DFT results

1. cubic perovskite KMgF$_{3}$: DFT (PBE) volume per atom 13 Å3/atom [measured: volume 12.67 Å³/atom (diffraction)]
2. ZrNbN$_{2}$ [P4/mmm, No. 123]: rVV10 volume per atom 12 Å3/atom
3. AgAlO$_{2}$ [P3m1, No. 156]: r2SCAN meta-GGA volume per atom 12 Å3/atom [measured: AgAlO2 (P63/mmc): volume 11.09 Å³/atom (diffraction)]
4. ordered Ge$_{0.25}$Si$_{0.75}$C [P3m1, No. 156], at 5 GPa: GFN1-xTB (tight binding) volume per atom 11 Å3/atom
5. rock-salt LaAs: PBE+D3(BJ) volume per atom 29 Å3/atom [measured: volume 29.09 Å³/atom (diffraction)]
6. Sr$_{2}$RuNbO$_{6}$ [C2/m, No. 12], +1% uniaxial strain along [010]: DFT (PBEsol) volume per atom 12 Å3/atom
7. rock-salt NaCl [Fm-3m]: revPBE volume per atom 25 Å3/atom [measured: volume 22.43 Å³/atom (diffraction)]
8. hcp Cd [P6$_{3}$/mmc, No. 194], at 6 GPa: r2SCAN meta-GGA volume per atom 20 Å3/atom [measured: Cd (P63/mmc) at ambient pressure: volume 21.59 Å³/atom (diffraction)]
9. B$_{6}$P$_{5}$N [P31m, No. 157]: GFN1-xTB (tight binding) volume per atom 11 Å3/atom
10. CaSO$_{4}$ [F$\bar{4}$3m, No. 216], +2% uniaxial strain along [111]: DFT (PBE) volume per atom 26 Å3/atom [measured: unstrained CaSO4 (Cmcm): volume 12.72 Å³/atom (diffraction)]
11. ZrTa [P-3m1]: DFT (PBEsol) volume per atom 20 Å3/atom
12. Zn$_{3}$PBi [Pmm2, No. 25], +1.6% biaxial strain in the (001) plane: DFT (PBEsol) volume per atom 22 Å3/atom
13. ThAu [Cmcm, No. 63], +3% biaxial strain in the (001) plane: DFT (PBEsol) volume per atom 26 Å3/atom
14. wurtzite ZnSe: MACE-MPA-0 (machine-learned potential) volume per atom 24 Å3/atom [measured: volume 22.39 Å³/atom (diffraction)]
15. ordered Sn$_{0.5}$Ge$_{0.5}$O$_{2}$ [P$\bar{3}$m1, No. 164], -2% biaxial strain in the (0001) plane: rVV10 volume per atom 12 Å3/atom
16. zinc-blende BP [F$\bar{4}$3m, No. 216], -1% uniaxial strain along [110]: PBE+D3 (remark: doubtful) volume per atom 11 Å3/atom [measured: unstrained BP (F-43m): volume 11.68 Å³/atom (diffraction)]
17. ordered Sn$_{0.5}$Ge$_{0.5}$Pb$_{2}$ [P3m1, No. 156]: DFT (PBEsol) volume per atom 37 Å3/atom
18. CdZnSn$_{2}$O$_{6}$ [R3, No. 146], -0.5% biaxial strain in the (0001) plane: SevenNet-0 (machine-learned potential) volume per atom 13 Å3/atom
19. NbAs [I41md]: DFT-LDA volume per atom 17 Å3/atom [measured: volume 17.39 Å³/atom (diffraction)]
20. PbSiAs2 [R3m], at 1.5 GPa: rev-vdW-DF2 volume per atom 28 Å3/atom
21. ZnGeSb$_{2}$ [R3m, No. 160]: DFT (PBE) volume per atom 30 Å3/atom
22. CoAg [P-6m2], spins alternating (0001) planes: DFT (PBEsol) volume per atom 14 Å3/atom
23. InGaSeTe [P6$_{3}$mc, No. 186]: PBE+D3(BJ) volume per atom 30 Å3/atom
24. Hg$_{3}$ZnCdSeTe$_{4}$ [Cm, No. 8], +1.6% biaxial strain in the (010) plane: PET-MAD-S 1.6 (machine-learned potential) volume per atom 33 Å3/atom